| Crystal | Symmetry | Case | Method | Result | observed |
|---|---|---|---|---|---|
| tetragonal indium(II) sulfide (InS) | I4/mcm, no. 140 | uniaxially strained by +1.5% along [001], zero transverse strain | HSE06@PBE | computed E_g (direct) 0.855 eV | unstrained InS (β, orthorhombic): smallest direct gap 2.58 eV |
| antiperovskite Mn3GaC | - | treated as non-magnetic | DFT (PBE) | cell parameter a 3.781 Å; D_calc 7.574 g cm⁻³; mean nearest-neighbour (NN) spacing 2.047 Å | Mn3GaC (Pm-3m): a = 3.891 Å (polycrystal, X-ray diffraction) |
| orthorhombic RuCoNiSi6 | Imm2, no. 44 | (001) biaxial strain, ε_∥ = +1%, ε_⊥ = 0 | PET-OMat-S (machine-learned potential) | strain energy 3.114 meV/atom; mean in-plane stress (negative in compression) 3.528 GPa | - |
| InGaPSb | Pmm2 | - | PET-MAD-S 1.6 (machine-learned potential) | cell volume per atom 27.1 Å³ per atom | - |